Calculated properties

SevenNet-l3i5 (machine-learned potential) predicts that Sc6AsS4 (Cmcm) has a volume of 19.0 Å³ per atom. PET-OMAD-S (machine-learned potential) gives TeO2 (Fdd2) a volume of 15.4 Å³ per atom. Measurements on TeO2 (P41212) find a volume of 14.70 Å³/atom (diffraction). PET-OMat-S (machine-learned potential) gives NaAg2PS4 (I-42m) a bulk modulus of 42 GPa. r2SCAN meta-GGA predicts that TlHBr2 (I4/mcm, #140) has a shear modulus (Hill average) of 6.94 GPa, a Young's modulus (Hill average) of 18.34 GPa, an elastic constant C11 of 30.22 GPa, an elastic constant C12 of 18.07 GPa and an elastic constant C13 of 12.60 GPa. DFT (PBEsol) gives Sr3TiFe2O9 (P4/mmm, #123) a net magnetic moment of 0.44 μB per atom. B3LYP predicts that Cd4STe3 (R3m, #160) has a calculated band gap of 1.41 eV. DFT (PBEsol) predicts that NbGe (Immm, #71) (-1.5% uniaxial strain along [100]) has a calculated band gap of 0.00 eV. DFT (PBEsol) gives Ta2WFe (P4/mmm, #123) (spins ferromagnetic) a density of states within about 0.4 eV of the Fermi level of 0.725 states/eV per atom, a spin polarisation near the Fermi level of 19.38 % and a largest spin moment on one atom of 0.948 μB. DFT (PBEsol) gives TaNb2Ni2Al7 (Cm) (+2% biaxial strain in the (100) plane, other dimensions held) a density of states within about 0.4 eV of the Fermi level of 0.645 states/eV per atom, an energy relative to the unstrained cell of 12.03 meV/atom and a mean in-plane stress, positive in tension of 6.240 GPa. GW (G0W0@HSE06) gives NaIrS2 (P-3m1) a calculated band gap of 2.40 eV. PET-OMat-S (machine-learned potential) gives MgGa2Se3Te (C2, #5) a bulk modulus of 31 GPa. SCAN gives platinum ditelluride (Pnma, #62) (remark: doubtful: it includes the strain energy of another functional's geometry) an energy relative to the octahedral (1T) structure of 65.06 meV/atom.